{"compound": "PbSnPAs", "space_group": "R3m, #160", "method": "LDA", "density of states within about 0.2 eV of the Fermi energy [states/eV per atom]": 0.413, "mean magnitude of the group velocity on the Fermi surface [10⁵ m/s]": 6.985}
{"compound": "BiNbTe4", "space_group": "P-6m2", "method": "LDA", "density of states within about 0.2 eV of the Fermi energy [states/eV per atom]": 0.862}
{"compound": "K₃Mn₂NiO₆", "space_group": "P1̄, #2", "method": "PBE+U", "lattice parameter along the a axis [Å]": 6.359, "lattice constant b [Å]": 7.521, "unit cell dimension c [Å]": 8.545}
{"compound": "WMoO₆", "space_group": "Cmcm, #63", "method": "LDA", "volume [Å³ per atom]": 14}
{"compound": "rutile GeO2", "space_group": "P42/mnm", "system": "at 12 GPa", "method": "PBEsol", "relative change in volume ΔV/V0 [%]": -4.590}
{"compound": "TiTaNi₂Al₄", "space_group": "Pmm2, #25", "method": "SevenNet-0 (machine-learned potential)", "remark": "doubtful: it relaxed to a cell whose proportions differ from the given one's by over 8%; without LO-TO splitting", "highest-frequency Γ mode without LO–TO splitting [cm-1]": 334}
{"compound": "Pb₂BiTaO₆", "space_group": "P4/mmm, #123", "method": "vdW-DF2", "density of states within about 0.2 eV of the Fermi energy [states/eV per atom]": 0.168}
{"compound": "ScPb₂NbO₆", "space_group": "Pmm2, #25", "system": "uniaxial strain ε = -1.6% along [010]", "method": "PBEsol", "direction-averaged hole mass mh (harmonic mean) [m0]": 0.523, "elastic strain energy [meV per atom]": 1.970, "uniaxial normal stress (compression negative) [GPa]": -2.746}
{"compound": "HfNi2Al2", "space_group": "Pbcm", "method": "PBE", "volume [Å³ per atom]": 14}
{"compound": "graphite (carbon)", "space_group": "P6₃/mmc, #194", "method": "rev-vdW-DF2", "volume [Å³ per atom]": 9, "experimental value": "volume 8.82 Å³/atom (diffraction)"}
{"compound": "CrVS₄", "space_group": "P2/m, #10", "system": "under biaxial strain of -1.5% in the (001) plane", "method": "PBE+D3(BJ)", "lattice parameter along the a axis [Å]": 5.364, "lattice constant b [Å]": 3.100, "unit cell dimension c [Å]": 5.701, "ρ_calc [g/cm3]": 4.049, "average nearest-neighbor distance ⟨dNN⟩ [Å]": 2.308, "shortest V–neighbor distance in the first coordination shell [Å]": 2.314}
{"compound": "SnTiMoTe₆", "space_group": "Cm, #8", "method": "rev-vdW-DF2", "density of states within about 0.2 eV of the Fermi energy [states/eV per atom]": 0.513}